Calculated properties

α-quartz SiO2 (space group P3221) (-1.5% biaxial strain in the (0001) plane, other dimensions held) was studied in PBE, where its calculated band gap E_g equals 5.75 eV. Experiment gives unstrained SiO2 (quartz, P3121) a band gap of 9.0 eV (approximate).

Within r²SCAN, Co2CdAs2O8 (space group Fddd) is found to have a maximum atom-resolved spin moment of 2.670 μ_B.

Within PBEsol, CoPtSi4 (space group R-3m) is found to have an atomic volume of 14.1 Å^3/atom.

CuPt-ordered In2AsSb (space group R3m) (-1% biaxial strain in the (10-10) plane) was studied in CHGNet 0.3.0 (machine-learned potential), where its strain energy per atom equals 0.099 meV atom⁻¹ and its average in-plane stress (σ_xx + σ_yy)/2 (tensile > 0) equals -0.033 GPa.

Li2ZrTeO6 (space group R3) (-0.8% biaxial strain in the (0001) plane) was studied in PBE0, where its calculated band gap E_g equals 5.36 eV. As measured, unstrained Li2ZrTeO6 (R3) has a band gap of 4.06 eV.

Within PBEsol, PtMn (space group P4/mmm) (biaxially strained by +3% in the (001) plane) is found to have a total magnetic moment per atom of 0.00 μB per atom.

K (space group Fm-3m) was studied in AM05, where its atomic volume equals 62.6 Å^3/atom. In experiments on K (Im-3m), the volume is 72.23 Å³/atom (78 K, diffraction).

Ag3Rb5 (space group P3m1) was studied in RPBE, where its E_form equals 0.08 eV atom⁻¹.

Within PBE, ordered Sc0.5In0.5N (space group R3m) is found to have a frequency of the lowest Γ-point optical mode (negative values denote imaginary frequencies) of 108.5 cm^-1.

GaB3SbAs3 (space group R3m) was studied in HSE03 (remark: doubtful: the step to a band edge, which was taken from another method's bands, may not hold here), where its calculated minimum vertical band gap equals 0.316 eV.

InGa3N4 (space group Pm) was studied in PBE, where its directional harmonic mean hole mass ⟨1/m_h*⟩⁻¹ equals 0.298 m₀.

AlGa6Sb7 (space group Imm2) was studied in LAK, where its directional harmonic mean hole mass ⟨1/m_h*⟩⁻¹ equals 0.057 m₀.